AlInO3 [P6_3/mmc], (10-10) face, 5.6 Å film | DFT-LDA | computed Eg (direct) 1.426 eV
anhydrite II (CaSO4), (100) face, 10.5 Å film | r²SCAN | computed Eg (direct) 6.535 eV
Ca3BN3 [P4/mmm], (110) face, 10.0 Å film | HSE06@PBE | computed Eg (direct) 1.739 eV
defect stannite Ga2ZnS4, (101) face, 4.6 Å film | PBE+D3(BJ) | computed Eg (direct) 2.120 eV
In3P2As [P3m1], (11-20) surface, 4.2 Å film | HSE | computed Eg (direct) 2.516 eV
ordered Sn0.2Ge0.8Te [Cm], (010) face, 6.3 Å film | GGA-PBE (remark: doubtful: the cell's symmetry or starting geometry may have kept it from a lower structure) | computed Eg (direct) 0.437 eV
ordered InSe0.5S0.5 [P-3m1] | HSEsol | computed Eg (direct) 1.289 eV
ZnBeO2 [I-42d] | HSE06@PBE | computed Eg (direct) 4.467 eV
zinc-blende BP [F-43m], (110) face, 9.6 Å film | GGA-PBE | computed Eg (direct) 1.491 eV; vs experimental value: BP (F-43m): smallest direct gap 4.25 eV (film, photo- and electroreflectance)
β-GaS, freestanding sheet, 2 layers | PBE+D3(BJ) | computed Eg (direct) 2.244 eV; vs experimental value: bulk GaS (hexagonal layered, P63/mmc): smallest direct gap 3.1 eV
α-SnSe [Pnma], freestanding sheet, 3 layers | rVV10 | computed Eg (direct) 0.900 eV; vs experimental value: bulk SnSe (orthorhombic layered Pmcn, Pnma): smallest direct gap 1.05 eV (300 K, polarised white-light reflection/transmission)
thenardite (Na2SO4), (001) face, 12.3 Å film | GGA-PBEsol | computed Eg (direct) 4.901 eV
vacancy-ordered double perovskite Cs2SnBr6 [Fm-3m], (111) surface, 18.7 Å film | RPBE | computed Eg (direct) 1.618 eV
CdCaBr4 [P2/m], freestanding sheet, 2 layers | HSE06@PBE | computed Eg (direct) 4.427 eV
w-InN, (11-20) face, 5.3 Å film | rSCAN | computed Eg (direct) 0.612 eV; vs experimental value: bulk InN (P63mc): band gap 0.7 eV (photoluminescence)
HfSiO4 [F-43m], (110) surface, 11.7 Å film | PBE0@PBE | computed Eg (direct) 3.409 eV